Computed values

orthorhombic platinum monogermanide was studied in PBE, where its mean atomic volume equals 16.9 A^3/atom. When PtGe (Pnma) is measured, the volume is 16.08 Å³/atom (diffraction).